DFT results

formula	space group	case	functional	remark	result	measured
tetragonal Al2CuPt2Ru	P-4m2, #115	neutral copper-on-platinum antisite defect, 24-atom cell	PBEsol+DMFT	-	largest lasting moment of a d shell in the paramagnet 0.403 μB; largest instantaneous moment of a d shell 1.645 μB	-
hexagonal Ga2TeSe	P63mc, #186	2D sheet, 2 layers	r²SCAN+D3(BJ)	doubtful	ionization potential 5.72 eV	-
tetragonal Pt5Fe (1 1 0) surface	P4/mmm, #123	3.9 Å film	HSE06	-	calculated band gap 0.00 eV	-
As3Se2	R-3m	Pb substituting for As (3-fold site), 1 in 21	rMS-RPBEl	-	density of states within about 0.4 eV of the Fermi level 0.292 states/eV per atom	-
trigonal Sn2Cu4Sc3	P31m, #157	iron incorporated on the copper sublattice (9-fold site), 1 in 12	HSE06	doubtful: it includes the strain energy of another functional's geometry	substitution energy 0.95 eV	-
rhombohedral Pt3Co (10-10) surface	R-3m, #166	7.8 Å film	r²SCAN	-	density of states within about 0.2 eV of the Fermi level 0.983 states/eV per atom; spin polarisation near the Fermi level -25.78 %; largest spin moment on one atom 2.326 μB	-
hexagonal GaCo3Ge2	P6/mmm, #191	neutral oxygen at an interstitial site, 36-atom cell, from the pure elements	LDA	doubtful: it includes the strain energy of another functional's geometry	formation energy -0.76 eV	-
orthorhombic SiGeC2	Pmn21, #31	-	LDA	-	hole mass (harmonic mean over directions) 0.630 m_e; energy of mixing from SiC and GeC in the P42/mnm structure 16.08 meV/atom	-
zircon-type gadolinium chromate(V)	-	(1 1 0) surface, 10.1 Å film	HSE06	-	largest spin moment on one atom 6.947 μB	-
InAl3B2P6	P3m1	Pb substituting for Al (site 1 of 3), 1 in 9	SCAN	doubtful: it includes the strain energy of another functional's geometry	substitution energy 3.08 eV	-
wurtzite-stannite copper zinc germanium sulfide	Pmn21, #31	gallium incorporated on the germanium sublattice, 1 in 4	HSE06	-	calculated widest gap near the Fermi level 1.817 eV; calculated gap between filled and empty levels 0.000 eV	undoped Cu2ZnGeS4 (orthorhombic, Pmn21): band gap 2.04 eV
Cu3Au-type InNi3	-	-	PBEsol	-	lattice constant a 3.683 Å	a = 3.75 Å (powder)
orthorhombic Ni5MgP2 (0 1 0) surface	Immm, #71	15.9 Å film	PBEsol	-	surface energy 1.92 J/m2	-
tetragonal MoTaN	P4/nmm, #129	scandium incorporated on the tantalum sublattice, 1 in 8	PBEsol	-	substitution energy -1.60 eV	-
rhombohedral ZnPtSrBa	R3m, #160	-	r²SCAN+SOC	-	density of states within about 0.2 eV of the Fermi level 0.602 states/eV per atom	-
rhombohedral Zn3Mg2S2Te3	R3m, #160	-	PBEsol	without LO-TO splitting	highest zone-center phonon 329 cm-1	-